DFT results

Q: What does GGA-PBEsol give for FrInTe2 in P63/mmc (on the lattice of FrLuTe2)?
A: The theoretical E$_{g}$ is 0.44 eV.

As measured, unstrained CsCdCl3 (P63/mmc) has an optical gap of 4.75 eV (optical absorption).
Q: What does r²SCAN give for cubic CsCdCl$_{3}$ (+4.5% biaxial strain in the (001) plane)?
A: The theoretical E$_{g}$ is 2.27 eV.